DFT results

HSE06 predicts that Th(NH2)N in P21 has a calculated direct band gap of 4.00 eV.
drift-diffusion with the PBEsol/HSE06 barrier predicts that TiN/2.1-nm HfO2/0.5-nm SiO2 with 1 cap-plane Y, 3 oxygen-plane N and 4 contact-plane Mo atoms has a transistor threshold voltage VTH of 0.542 V and a channel carrier density ns of 2.55 10¹²/cm².
r2SCAN predicts that RbVO2(IO3)2 in P-1 has a density of 4.37 g cm⁻³, an E_hull (compound itself excluded from the hull) of -9 meV/atom and a cohesive energy of 3.78 eV per atom.
r2SCAN predicts that the (100) Nd2AuSi3 surface in Imm2 has a surface formation energy of 1.22 J/m².
r2SCAN, against HSE06's band edges gives Li on Be's site in ZnBeS2 in I-42d a dopant acceptor ionization energy EA − EV of 0.49 eV and a depth of the defect's deepest level from the nearer band edge of 0.49 eV.
VASP (LDA) gives the In primary knock-on atom in InP a critical electron energy for knock-on displacement of 380 keV, a Frenkel pair formation energy of 4.60 eV, a return barrier of 0.534 eV and a ΔV_rel of the defect pair of -8.39 Å³.
r2SCAN predicts that MoS2: monolayer MoS2 with 3 Mo removed, structure fb94e3 has an E − E_start of 0.43 eV.
HSE06 predicts that Ba2BiTaO6 in R-3 has a calculated band gap of 3.62 eV. Measurements on Ba2BiTaO6 (R-3) find a band gap of 3.2 eV (film, 40 nm, optical absorption).
r2SCAN gives SiC: 4H-SiC with 1 B, 2 C and 1 O added, and 1 Si removed, in charge state −1, structure a36c40 an E − E_start of -2.56 eV.
HSE06 gives B2SeS in P2/m a calculated direct band gap of 3.01 eV.
HSE06 predicts that Pr2O2Te in I4/mmm (remark: 4f levels left out) has a calculated band gap of 2.41 eV. In experiments on it, the band gap is 2.6 eV (powder, diffuse reflectance).
r2SCAN+rVV10 gives Fe2PdAs2Se4 in P21/c a magnetic moment of 0.00 Bohr magnetons per atom.
VASP (PBE, rigid bands) predicts that CN|Ge4|H with 5×10¹² electrons per cm² has a Stark shift ΔEg of -9 meV, an applied gate bias of -3.00 V and a capacitive equivalent thickness of 2.19 nm.
r2SCAN predicts that TaGeSb in P4/nmm has a formation enthalpy of -0.21 eV per atom.
r2SCAN+U gives KMnO4 in I-42m a density of 2.48 g cm⁻³. When KMnO4 (Pnma) is measured, the density is 2.7 g/cm³ (293 to 298 K).
r2SCAN predicts that the (103) BiTh2N2 surface in I4/mmm has a work function Φ of 3.17 eV.
r2SCAN gives NdNi2Sn2 in P4/nmm a formation enthalpy of -0.55 eV per atom.
HSE06 gives NaLiMgS2 in P3m1 a formation enthalpy of -1.45 eV per atom.
r2SCAN predicts that the (111) cubic Laves phase Au2Pb surface (alternative slab cut) has a surface formation energy of 0.73 J/m².
HSE06+D3 gives Si3As2I3 in P-3 a mean atomic volume of 31.8 A^3/atom.
r2SCAN+rVV10 gives Zn4SiPo6 in C222 a magnetic moment of 0.00 Bohr magnetons per atom.
DD-r2SCANH gives orthorhombic SiS2 in Ibam a minimum direct energy gap less the fundamental gap with the dielectric-dependent hybrid DD-r²SCANH of 0.37 eV.
r2SCAN predicts that TiPt8 in I4/mmm has a magnetic moment of 0.00 Bohr magnetons per atom.
r2SCAN gives Ge in the Si(001) surface at a strain of +1.5% and Br chemical potential Δμ = −0.96 eV a surface-clearing potential of -1.10 eV, a distance to the nearest boundary in the phase diagram of 0.12 eV and an energy change on segregation of -0.0525 eV.
r2SCAN gives LaAlH6 in R-3m a density of 3.69 g cm⁻³, an E_hull (compound itself excluded from the hull) of -52 meV/atom and a cohesive energy of 3.12 eV per atom.
r2SCAN gives LaGa2 in P6/mmm a magnetic moment of 0.00 Bohr magnetons per atom.
r2SCAN predicts that Gd2Be2O5 in C2/c has a density of 7.26 g cm⁻³, an E_hull (compound itself excluded from the hull) of 55 meV/atom and a cohesive energy of 6.65 eV per atom.
r2SCAN+rVV10 gives Ba2ThC6 in Cmmm a density of 5.31 g cm⁻³, an E_hull (compound itself excluded from the hull) of 58 meV/atom, a cohesive energy of 6.50 eV per atom and a DOS(EF) of 0.23 per eV per atom.
r2SCAN gives Ba2YO3F in P4/nmm a formation enthalpy of -3.47 eV per atom.
r2SCAN predicts that LiSrPtSb in F-43m has a mean atomic volume of 21.0 A^3/atom.
PBEsol against the same mixture predicts that Ba3Nb8O13 in I4/mmm (compare: mixture) has a PBEsol energy relative to the mixture of competing phases of 35 meV/atom.
r2SCAN+rVV10 gives HfS2 in P63/mmc a density of 6.02 g cm⁻³, an E_hull (compound itself excluded from the hull) of 244 meV/atom and a cohesive energy of 5.84 eV per atom. Experiment gives HfS2 (P-3m1) a density of 6.03 g/cm³.